Calculated properties

formula; symmetry; case; method; remark; result; observed
tetragonal hafnium titanate; I-4m2; -; MS-PBEl; -; cell volume per atom 13 Å³ per atom; -
trigonal CaAg2Se2; P-3m1; -; DFT-r2SCAN; -; enthalpy of formation -1.0 eV per atom; -
tetragonal LiBSiS4; I-4; -; DFT-PBEsol; -; "stiffness matrix element C13 42.25 GPa; stiffness matrix element C33 66.55 GPa; stiffness matrix element C44 37.38 GPa; νH 0.280; polycrystalline longitudinal elastic wave velocity vl 5.961 km s⁻¹; S-wave velocity of the polycrystalline material 3.296 km s⁻¹"; -
rhombohedral Mg3InGe8; R-3m; -; DFT-PBEsol; -; "density of states within about 0.4 eV of the Fermi energy 0.264 states/eV per atom; G_VRH 26.87 GPa; Hill-averaged Young's modulus 69.20 GPa; stiffness matrix element C11 101.6 GPa; stiffness matrix element C12 32.61 GPa; stiffness matrix element C13 33.25 GPa"; -
tetragonal lanthanum orthoniobate; P4/nbm; -; DFT-HSE06; without LO-TO splitting; top zone-centre optical mode 810 cm-1; LaNbO4 (monoclinic fergusonite, C2/c): highest zone-centre phonon 803.4 cm⁻¹ (powder, 300 K, Raman spectroscopy)
1T-hafnium(IV) sulfide; -; -4.5% axial strain in the [11-20] direction; PET-OMat-S+D3(BJ) (machine-learned potential); -; "lattice thermal conductivity (κxx + κyy + κzz)/3 at 300 K 12.29 W m⁻¹ K⁻¹; lattice thermal conductivity perpendicular to the c axis at 300 K 16.82 W m⁻¹ K⁻¹; lattice contribution to the c-axis thermal conductivity at 300 K 3.233 W m⁻¹ K⁻¹; average lattice thermal conductivity of the isotopically pure crystal at 300 K 12.38 W m⁻¹ K⁻¹"; -
tetragonal ZrVCu2Ge4; P4mm; -; OFR2; doubtful: it includes the strain energy of another functional's geometry; enthalpy of formation -0.3 eV per atom; -
tetragonal Si2CGe; I-42d; -; DFT-r2SCAN; -; cell volume per atom 15 Å³ per atom; -